First-principles data

* Ir2TiGa (space group Fm-3m): hybrid DFT (HSE06) mean density of states in a window of roughly ±0.2 eV centred on EF 0.852 states/eV per atom, Fermi velocity averaged over the Fermi surface 2.666 10⁵ m/s
* ZnHgTi2O6 (space group R3), +2.4% uniaxial strain along [0001]: SCAN+rVV10 atomic volume 11.3 Å³ per atom
* InAl2P2As (space group I-4m2): GFN1-xTB (tight binding) atomic volume 22.9 Å³ per atom
* ScZn2 (space group P6/mmm), -1% biaxial strain in the (0001) plane: hybrid DFT (HSE06) calculated E_gap 0.00 eV
* In2GaAlAs4 (space group R3m): PET-OMAD-S (machine-learned potential) E_form -0.26 eV per atom
* L12 ZrRh3 (space group Pm-3m), +3.6% biaxial strain in the (111) plane, other dimensions held: hybrid DFT (HSE06) minimum optical phonon frequency ω_min at the Γ point (imaginary modes negative) 129.3 cm^-1
* BaSr2Ca3Mg6 (space group C2/m): DFT (r2SCAN) mean density of states in a window of roughly ±0.4 eV centred on EF 0.829 states/eV per atom, polycrystalline shear modulus in the Voigt-Reuss-Hill approximation 13.10 GPa, VRH Young's modulus 32.74 GPa, frequency of the highest optical mode at Γ in the computed cell 188.8 cm^-1, ΔH_mix relative to BaCaMg2 (P4/mmm) and SrCaMg2 (P4/mmm) 2.274 meV atom⁻¹, Poisson's ratio (Hill) 0.249
* Hf2Ti2CN3 (space group Pmmm): hybrid DFT (HSE06) mean density of states in a window of roughly ±0.2 eV centred on EF 0.299 states/eV per atom
* Hg7S2Se2Te3 (space group R3m): PET-OMat-S+D3(BJ) (machine-learned potential) E_form -0.11 eV per atom
* LaFe2Si (space group C2/m): hybrid DFT (HSE06) mean density of states in a window of roughly ±0.4 eV centred on EF 0.538 states/eV per atom, spin polarization ratio near the Fermi energy -45.11 %, largest atomic spin magnetic moment 2.779 Bohr magnetons
* Si (space group C2/m): DFT (PBEsol) atomic volume 20.8 Å³ per atom; vs experiment: Si (Fd-3m): volume 20.02 Å³/atom (diffraction)
* LiCuC2 (space group P4/mmm): hybrid DFT (HSE06) polycrystalline shear modulus in the Voigt-Reuss-Hill approximation 24.71 GPa, VRH Young's modulus 63.96 GPa, elastic stiffness constant C11 63.34 GPa, elastic stiffness constant C12 3.83 GPa, elastic stiffness constant C13 2.13 GPa, elastic stiffness constant C33 504.2 GPa
* Ra2YMoO6 (space group Fm-3m): DFT (r2SCAN) (remark: without LO-TO splitting) highest phonon wavenumber at q = 0 (without LO–TO splitting) 750 cm^-1
* ordered In0.2Ga0.8P (space group Imm2): HLE16 calculated lowest direct band-gap energy E_dir 1.901 eV
* K2Cd2OSe2 (space group C2/m), biaxially strained by +3% in the (010) plane, cell otherwise fixed: hybrid DFT (HSE06) calculated E_gap 2.10 eV
* CdGa4Sb4Te (space group R3m): M06-SX calculated E_gap 0.79 eV; vs experiment: CdGa4Sb4Te (alloy, F-43m): band gap 0.8 eV (300 K, handbook value)
* Al4N3P (space group P3m1), at 3 GPa: PET-OMAD-S (machine-learned potential) atomic volume 12.2 Å³ per atom
* Sc2HfAlC (space group P4/mmm): MACE-MPA-0 (machine-learned potential) E_form -0.58 eV per atom
* Li2AgInCl6 (space group R3): DFT (PBEsol) E_form -1.31 eV per atom
* K2TlVSe4 (space group I-42m), under 1 GPa: RS-DDH calculated lowest direct band-gap energy E_dir 2.368 eV
* LiYAuAl (space group F-43m): PET-OMat-S (machine-learned potential) E_form -0.63 eV per atom
* K2InTlI6 (space group R3): DFT (PBEsol) static dielectric constant 11.2
* MnNi5Sn2N2 (space group I4/mmm): SevenNet-l3i5 (machine-learned potential) atomic volume 12.0 Å³ per atom
* CdZn2STe2 (space group I-4m2): DFT (r2SCAN) minimum optical phonon frequency ω_min at the Γ point (imaginary modes negative) 39.35 cm^-1